Simulation summary

Crystal; Symmetry; System; Method; Remark; Result; expt.
cubic BaCl2; -; -; DFT (LDA); -; mean electronic dielectric constant ε∞ 2.970; -
HgMgSe2; P3m1; P3m1 order with 25% unlike pairs; SevenNet-l3i5 (machine-learned potential); -; atomic volume 29.0 Å³/atom; -
K2TaNbO6; P4/mmm; -; DFT-PBE; -; "density 5.703 g/cm3; average nearest-neighbor distance 2.179 Å; unit-cell edge length a 5.693 Å; unit-cell parameter c 4.025 Å; ⟨d⟩ from the K site to its 8 NNs 2.846 Å"; -
Cu10Hg2Sb4S13; I-42m; +2% (001) biaxial strain; DFT-PBEsol; -; "E_strain 3.767 meV per atom; average of the two in-plane principal stresses (tension taken as positive) 1.623 GPa"; -
Na3BiSe3; P2_13; -; PET-OMAD-S (machine-learned potential); -; atomic volume 24.8 Å³/atom; -
BaSrCoNiO5; Pmmm; at a pressure of 6 GPa; DFT-PBE; -; "D(E) averaged from about 0.2 eV below to about 0.2 eV above EF 0.746 states/eV per atom; spin polarisation of the electronic states near the Fermi level -87.07 %; largest local magnetic moment (spin contribution) 2.260 μB"; -
ordered W0.5Mo0.5O2; Cmmm; -; MACE-MPA-0 (machine-learned potential); doubtful: it relaxed to a cell whose proportions differ from the given one's by over 8%; atomic volume 12.6 Å³/atom; -
GeSb2S2Te2; -; 2D slab, under an in-plane biaxial strain of +1.6%; DFT (LDA); -; "directionally averaged hole effective mass (harmonic mean) 1.385 m_e; E_strain 4.155 meV per atom; mean in-plane 2D stress (positive = tensile) 2.049 N/m"; -
YSc3InN5; Cmcm; -; DFT (LDA); doubtful: it includes the strain energy of another functional's geometry; total energy with respect to the I4mm-ordered phase 3.998 meV per atom; -
CdPbS2; P3m1; -; DFT-PBE; -; atomic volume 30.7 Å³/atom; -
cubic PbHfO3; -; -; PW91; -; computed direct band gap 2.468 eV; PbHfO3 (perovskite, Pbam): band gap 3.4 eV (optical measurement)
YCl3; -; 2D slab; DFT-PBE; -; computed energy gap 5.12 eV; -
VPtS2Se2; P2/m; -; PBE+D3(BJ); -; "unit-cell edge length a 5.268 Å; b lattice parameter 3.462 Å; unit-cell parameter c 6.196 Å; density 6.881 g/cm3; average nearest-neighbor distance 2.431 Å; conventional unit cell angle β 91.72 °"; -
WNbO4; Cmmm; -1.5% uniaxial strain along [010]; DFT-PBEsol; -; atomic volume 11.2 Å³/atom; -
GaAl2P3; P3m1; -; DFT-PBE; -; computed energy gap 1.61 eV; -
wurtzite MgO; P63mc; +3.38% shear strain between [1-100] and [11-20]; GLLB-SC; -; computed direct band gap 6.934 eV; unstrained MgO (rock-salt, Fm-3m): band gap 8.0 eV (approximate value)
Ti2Ta2Co5Ni; P4mm; -1% [001] uniaxial strain; DFT-PBEsol; -; atomic volume 12.6 Å³/atom; -
NaIn3; Pm-3m; -; DFT-PBEsol; -; atomic volume 24.7 Å³/atom; -
Li2MnFeO4; P2; +1.5% [010] uniaxial strain; DFT-PBEsol; doubtful; "unit-cell parameter c 4.065 Å; longest Fe–neighbour distance in the first coordination sphere 2.133 Å"; -
stannite Cu2ZnGeTe4; -; -0.5% (001) biaxial strain; DFT-r2SCAN; -; strain perpendicular to the (001) plane 0.561 %; -
CoNi3; R-3m; -; PET-OMat-S (machine-learned potential); -; K0 197 GPa; -
LaAu3GaAl; P2/m; -; RPBE; -; D(E) averaged from about 0.2 eV below to about 0.2 eV above EF 0.452 states/eV per atom; -
ordered GaTe0.5S0.5; R-3m; -; DFT-PBEsol; -; K0 65 GPa; -
Mg2Cd4Se3Te3; P3m1; in the Mg2Zn4Se3Te3 lattice; DFT-PBEsol; -; directionally averaged hole effective mass (harmonic mean) 0.273 m_e; -
NaBaIn2GaP4; P-42m; under uniaxial strain of -4.5% in the [001] direction, other dimensions fixed; DFT-PBE; doubtful; D(E) averaged from about 0.2 eV below to about 0.2 eV above EF 0.041 states/eV per atom; -
Ni2GaBi; Pmn2_1; -; DFT-PBE; -; D(E) averaged from about 0.2 eV below to about 0.2 eV above EF 0.589 states/eV per atom; -
Fe3CoB4; Pm; -; DFT-r2SCAN; -; atomic volume 8.0 Å³/atom; -
Mo3IrCuAl3; P3m1; +1% (0001) biaxial strain; PET-MAD-S 1.6 (machine-learned potential); -; atomic volume 15.8 Å³/atom; -
TaNbO5; P2_1/m; sheared by +1.12% between the [010] and [100] axes; DFT-PBEsol; -; electron band mass 0.61 m_e; -
Co5Ag6Cu; P3m1; -; BLYP; -; "D(E) averaged from about 0.4 eV below to about 0.4 eV above EF 0.773 states/eV per atom; spin polarisation of the electronic states near the Fermi level -62.01 %; largest local magnetic moment (spin contribution) 1.765 μB"; -
Ti2W5; Fmmm; +2% [100] uniaxial strain; DFT-PBEsol; -; "longest W–neighbour distance in the first coordination sphere 2.748 Å; average lateral strain -0.579 %"; -
LaCu2InO4; C2/m; +2% (001) biaxial strain; SevenNet-0 (machine-learned potential); -; lowest zone-center optical phonon frequency (negative if imaginary) 74.36 1/cm; -